DFT results

DFT (LDA) gives PbZn2CdSe2Te2 (space group Cm, no. 8) a theoretical minimum direct band gap of 1.198 eV.
rSCAN predicts that RbAu3Si (space group R3m, no. 160) (ε_biax = +1.5% in the (11-20) plane, all other strains zero) has a theoretical minimum direct band gap of 0.350 eV.
GW (G0W0 from r2SCAN) gives MgSnCl6 (space group R-3, no. 148) a theoretical minimum direct band gap of 4.825 eV.
DFT (LDA) predicts that Cs2YbCl4 (space group I4/mmm, no. 139) (at 1.5 GPa) has a theoretical minimum direct band gap of 0.441 eV.
DFT (PBEsol) predicts that ordered Ga0.4Al0.6As (space group I-4m2, no. 119) has a theoretical minimum direct band gap of 1.216 eV.
hybrid DFT (HSE06) gives Cu2InGaSe4 (space group I-4) (+2% uniaxial strain along [110], other dimensions held) a theoretical minimum direct band gap of 1.013 eV.
TASK gives Ga2BP3 (space group P3m1, no. 156) (+2.4% [0001] uniaxial strain) a theoretical minimum direct band gap of 1.559 eV.
B3LYP predicts that SnCd4Se5 (space group I-4, no. 82) has a theoretical minimum direct band gap of 2.514 eV.
MVS gives Rb2PdOSe (space group Imm2, no. 44) (shear strain of +3.6% between the [010] and [001] directions) a theoretical minimum direct band gap of 1.569 eV.
hybrid DFT (HSE06) gives Ga5P2As2Sb (space group R3m) (at 1.5 GPa) a theoretical minimum direct band gap of 0.594 eV.
HSE06+D3 predicts that YFI2 (space group P6_3/mmc, no. 194) (biaxial ε_∥ = -3%, (11-20) plane) has a theoretical minimum direct band gap of 3.438 eV, a strain energy E_s of 8.280 meV per atom and a mean biaxial stress (tension positive) of -1.602 GPa.
DFT (PBEsol) gives Hg3Zn4Te7 (space group I-4m2, no. 119) a theoretical minimum direct band gap of 0.195 eV.
hybrid DFT (HSE06) gives Al2SbBi (space group I-42d, no. 122) a theoretical minimum direct band gap of 1.223 eV.
evGW0@r2SCAN predicts that Ca4LaB3O10 (space group Cm, no. 8) has a theoretical minimum direct band gap of 6.893 eV.
PBEsol0 gives MgTe (space group P42/mnm) a theoretical minimum direct band gap of 3.936 eV. Experimentally, MgTe (F-43m) has a band gap of 3.6 eV.
hybrid DFT (HSE06) predicts that bixbyite diindium trioxide (space group Ia-3, no. 206) (biaxial ε_∥ = +1.5%, (111) plane) has a theoretical minimum direct band gap of 2.500 eV. When unstrained In2O3 (cubic, Ia-3) is measured, the band gap is 2.8 eV (direct).
DFT (LDA) gives boron monoselenide (BSe) (space group R-3m, no. 166) a theoretical minimum direct band gap of 2.819 eV.
hybrid DFT (HSE06) predicts that Sr2ZnO2I2 (space group C2/m, no. 12) has a theoretical minimum direct band gap of 4.548 eV.
AM05 gives scheelite-type strontium molybdate(VI) (biaxial ε_∥ = +3%, (100) plane) a theoretical minimum direct band gap of 3.725 eV.
hybrid DFT (HSE06) gives M-type lutetium orthotantalate (space group C2/c, no. 15) (ε_biax = -2.4% in the (001) plane, all other strains zero) a theoretical minimum direct band gap of 5.778 eV.
BEEF-vdW predicts that BaScGeF (space group P4/nmm, no. 129) (biaxial ε_∥ = +1%, (110) plane) has a theoretical minimum direct band gap of 0.659 eV.
HISS gives Rb2PoCl6 (space group Fm-3m, no. 225) a theoretical minimum direct band gap of 4.629 eV.
ωB97X predicts that ZnInAsSe (space group R3m, no. 160) (ε_biax = +1% in the (0001) plane, all other strains zero) (remark: doubtful: the run may have ended in a false, metastable or unconverged electronic or spin state) has a theoretical minimum direct band gap of 4.929 eV.
DFT (r2SCAN) predicts that MgZn2S2Te (space group Imm2, no. 44) (uniaxial ε_[100] = -2.4%, ε_⊥ = 0) has a theoretical minimum direct band gap of 1.746 eV.